[r²SCAN+rVV10] IrNi in R-3m, (10-10)-oriented surface, 5.3 Å film (remark: doubtful: it includes the strain energy of another functional's geometry): surface energy σ = 3.01 J m⁻²
[HSE12s] TiSnSSe3, neutral sulfur-site vacancy (V(S)) (3-fold site) in a sheet, 36-atom cell (remark: doubtful): density of electronic states g(E) within roughly 0.4 eV on either side of the Fermi level = 0.118 states/eV per atom
[PBEsol] Sc4Rh2Ga in R-3m: density of electronic states g(E) within roughly 0.4 eV on either side of the Fermi level = 0.648 states/eV per atom
[rev-vdW-DF2] HfZrMoS6 in P312: density of electronic states g(E) within roughly 0.4 eV on either side of the Fermi level = 0.613 states/eV per atom, arithmetic mean of the Voigt and Reuss shear moduli = 30.35 GPa, polycrystalline Young's modulus (Hill) = 73.56 GPa, Poisson's ratio (Hill) = 0.212
[PBEsol] ordered Sn0.25Si1.75C in Cm: ΔHf = 0.34 eV per atom
[r2SCAN] K2CdO2 in Pbcn, Ca substituting for K, 1 in 16: lattice constant a = 9.917 Å, b lattice parameter = 6.169 Å, lattice parameter c = 6.210 Å, mean dopant–neighbour distance over the 4 closest atoms = 2.311 Å, change in average atomic volume = -0.413 %
[PBEsol] ZnAlPS in R3m (remark: without LO-TO splitting): maximum zone-center phonon frequency (no LO-TO splitting) = 453 cm^-1
[rVV10] Hf2Pt2Se5Te3 in Pm, neutral platinum-site vacancy (V(Pt)) (next to 3 Se and 3 Te), 24-atom cell: density of electronic states g(E) within roughly 0.4 eV on either side of the Fermi level = 0.297 states/eV per atom
[PBEsol] Zr4Ir4Fe3Co in P2/m: cell volume per atom = 15.1 Å³ per atom
[r2SCAN] HfZr2TiN4 in C2/m: ΔHf = -1.91 eV per atom
[HSE06] MgZrPtPd in F-43m, neutral platinum-on-zirconium antisite defect (Pt(Zr)), 32-atom cell, from the pure elements (remark: doubtful: it includes the strain energy of another functional's geometry): defect formation enthalpy ΔHf = 1.21 eV
[PBEsol] copper gallium oxide in Cmcm (remark: doubtful: two programs disagree under PBEsol): harmonic mean of the directional hole effective masses = 3.380 m₀
[MACE-MPA-0+D3(BJ) (machine-learned potential)] CaPS3 in R-3, neutral calcium self-interstitial (Ca(i)), 40-atom cell, from the pure elements: defect formation enthalpy ΔHf = -3.68 eV
[GAM] ScCu4In3O8 in P2/m: theoretical maximum gap around the Fermi energy = 0.921 eV, theoretical HOMO-LUMO gap = 0.921 eV
[PBEsol] InAlPSb in Cc, (010)-oriented surface, 4.2 Å film: E_vac − E_CBM = 3.71 eV
[rVV10] 1T-hafnium disulfide in P-3m1, lithium substituting for hafnium (Li(Hf)), 1 in 9 (remark: doubtful: the moment doesn't fit the electron count, so bands are partly filled on this k-mesh): cell spin magnetic moment = 1.472 μ_B, highest spin moment of any atom = 0.149 μ_B
[PET-MAD-S 1.6 (machine-learned potential)] NbIr3 in Pm-3m: cell volume per atom = 14.8 Å³ per atom; vs experimental value: volume = 14.75 Å³/atom (diffraction)
[r²SCAN+D3(BJ)-ATM] Cs2SrSn2Se4 in C2/m, neutral tin-on-selenium antisite defect (Sn(Se)) (7-fold site), 27-atom cell: theoretical maximum gap around the Fermi energy = 0.425 eV, theoretical HOMO-LUMO gap = 0.425 eV
[DD-PBE0+SOC] AgCu2PS4 in Pmn21: theoretical maximum gap around the Fermi energy = 2.123 eV, theoretical HOMO-LUMO gap = 2.123 eV
[HSE06] Ti4Ni5Ag3Al4 in P-43m: density of electronic states g(E) within roughly 0.4 eV on either side of the Fermi level = 0.432 states/eV per atom
[r²SCAN+rVV10] WMoCrC3 in P-6, nickel substituting for chromium (Ni(Cr)), 1 in 6: density of electronic states g(E) within roughly 0.4 eV on either side of the Fermi level = 0.338 states/eV per atom
[PBEsol] ScAuAgGa, film, in (110) orientation,, about 9 Å thick, with Cu for the outermost Ag: vacuum work function = 4.01 eV
[r2SCAN] ordered In0.75Al0.25Sb in P-1, neutral antimony-site vacancy (V(Sb)) (next to 2 Al and 4 In), 32-atom cell, from the pure elements: defect formation enthalpy ΔHf = 0.35 eV
[r²SCAN+SOC] La3RhAg2In3 in P31m, neutral lanthanum-site vacancy (V(La)), 27-atom cell, from the pure elements (remark: doubtful: it includes the strain energy of another functional's geometry): defect formation enthalpy ΔHf = 2.78 eV
[MACE-MPA-0 (machine-learned potential)] Cu2GaAlO4 in Imm2, lead substituting for copper (Pb(Cu)) (site 2 of 3), 1 in 8: ΔE_sub = 1.36 eV
[r²SCAN+D3(BJ)] Ir8Pt in I4/mmm, neutral oxygen in an interstitial position (O(i)), 27-atom cell, Ir-rich: defect formation enthalpy ΔHf = 2.80 eV
[PBEsol] L12 PtNi3 in Pm-3m: density of electronic states g(E) within roughly 0.2 eV on either side of the Fermi level = 1.606 states/eV per atom, average electron speed at the Fermi level = 2.583 10⁵ m/s, spin polarisation in the vicinity of the Fermi level = -62.39 %, highest spin moment of any atom = 0.709 μ_B
[r2SCAN] MnAlF5 in Cmcm: theoretical maximum gap around the Fermi energy = 3.754 eV, theoretical HOMO-LUMO gap = 3.754 eV
[r2SCAN] Ta4Co7RuAl4 in P-43m: ΔHf = -0.53 eV per atom
[r2SCAN] K2NaInP2 in C2/c, neutral P interstitial, 24-atom cell: highest spin moment of any atom = 0.176 μ_B
[PET-OMAD-S (machine-learned potential)] Ba4In2TeSe7 in P1: cell volume per atom = 31.3 Å³ per atom
[LDA] Nb2WS4Se2 in Cm, free-standing 2D crystal, 1 layer: theoretical E_gap = 0.00 eV